{"formula": "CdSbInS4", "sg": "I-4", "xc": "PET-OMAD-S (machine-learned potential)", "mean atomic volume [Å^3/atom]": 26.4}
{"formula": "Pt3ZnO6", "sg": "Cmmm", "xc": "r2SCAN meta-GGA", "mean atomic volume [Å^3/atom]": 11.3}
{"formula": "Re4S5Se3", "sg": "Pm", "case": "-4.5% biaxial strain in the (001) plane", "xc": "PBE+D3(BJ)", "mean atomic volume [Å^3/atom]": 17.2}
{"formula": "HgZnTe2", "sg": "R-3m", "xc": "DFT (PBEsol)", "mean atomic volume [Å^3/atom]": 24.9}
{"formula": "Cd3B2Si3C2", "sg": "P-6m2", "xc": "PET-OMAD-S (machine-learned potential)", "mean atomic volume [Å^3/atom]": 14.2}
{"formula": "Ga2ScInO6", "sg": "R3", "case": "-1% (0001) biaxial strain", "xc": "r2SCAN meta-GGA", "mean atomic volume [Å^3/atom]": 10.8}
{"formula": "cubic boron nitride", "observed": "volume = 5.91 Å³/atom (diffraction)", "xc": "optB88-vdW", "mean atomic volume [Å^3/atom]": 6.0}
{"formula": "SrSc2NbO6", "sg": "R32", "xc": "DFT (PBE)", "mean atomic volume [Å^3/atom]": 13.1}